First-principles data

TiSiO₄ [Cmmm, no. 65], lattice fixed to that of GeSiO₄
functional: HSE12s
calculated lowest direct bandgap: 3.102 eV

CsRb₃Cd₄O₂Se₄ [P1, no. 1]
functional: evGW@r²SCAN
calculated lowest direct bandgap: 2.869 eV

BaMo₂O₄ [Imma, no. 74]
functional: r²SCAN
calculated lowest direct bandgap: 1.331 eV

C₁₃H₁₀N₄O₅ [C2, no. 5]
functional: HISS
calculated lowest direct bandgap: 3.327 eV

PbRu₂S₆ [P-31m, no. 162], under an applied pressure of 4 GPa
functional: r²SCAN+SOC
remark: doubtful: the gap is so narrow that the bands may be crossed or inverted
calculated lowest direct bandgap: 0.126 eV

Ti₂SSeTe₂ [R3m, no. 160]
functional: HISS
calculated lowest direct bandgap: 1.567 eV

KTaO₃ [Pm-3m, no. 221], optimized from Pm-3m input geometry
functional: DD-r²SCANH
calculated lowest direct bandgap: 4.669 eV
measured: smallest direct gap = 4.15 eV (295 K, spectroscopic ellipsometry)

Ga₂SSe₂ [C2/m, no. 12], lattice fixed to that of Sc₂SSe₂
functional: evGW@r²SCAN
calculated lowest direct bandgap: 1.505 eV

Ca₂SiS₄ [P2₁/m, no. 11]
functional: M06
calculated lowest direct bandgap: 4.777 eV

ZnBi2PbO6 [R3]
functional: evGW0@r²SCAN
calculated lowest direct bandgap: 2.577 eV

Mg₂CdS₂Te [Cmc2₁, no. 36], lattice fixed to that of Mg₂ZnS₂Te
functional: HSE
calculated lowest direct bandgap: 3.332 eV

CaZrN₂ [I4₁/amd, no. 141]
functional: HSEsol
calculated lowest direct bandgap: 0.827 eV

AuAgCl₆ [P312, no. 149], under biaxial strain of +2.25% in the (0001) plane, other dimensions fixed
functional: PBEsol0
calculated lowest direct bandgap: 1.986 eV

C₂H₈ClNOGe [P-1, no. 2]
functional: r²SCAN
calculated lowest direct bandgap: 4.366 eV

delafossite YCuO₂ [R-3m, no. 166]
functional: HSE
calculated lowest direct bandgap: 4.068 eV

C16H22Br6F2N2Sn [P-1]
functional: vdW-DF2
calculated lowest direct bandgap: 1.435 eV
measured: optical gap = 2.58 eV

Zn6S5Se [P31m]
functional: r²SCAN
calculated lowest direct bandgap: 2.609 eV

CS2 [P42/mnm], at 2 GPa
functional: HISS
calculated lowest direct bandgap: 3.851 eV

Sb₄S₃Se₂Te [P3m1, no. 156], under uniaxial strain of -0.75% in the [1-100] direction
functional: HSE06+D3
calculated lowest direct bandgap: 0.774 eV
energy relative to the unstrained structure: 0.320 meV/atom
uniaxial stress (+ tensile, − compressive): -0.527 GPa

Sn₂ZrPbO₆ [P4mm, no. 99]
functional: HSE12
calculated lowest direct bandgap: 3.632 eV

wurtzstannite Cu₂ZnSnS₄, under biaxial strain of +2.4% in the (010) plane, other dimensions fixed
functional: GGA-PBEsol
calculated lowest direct bandgap: 0.199 eV

Sn₂SSe, two-dimensional crystal
functional: GGA-PBEsol
calculated lowest direct bandgap: 0.965 eV

Se [C222₁, no. 20], under uniaxial strain of +0.5% in the [100] direction
functional: evGW0@r²SCAN
calculated lowest direct bandgap: 2.246 eV
measured: unstrained Se (P3221): smallest direct gap = 1.95 eV (at an unstated temperature)

AlTiTaO6 [P42nm]
functional: DD-r²SCANH
calculated lowest direct bandgap: 4.001 eV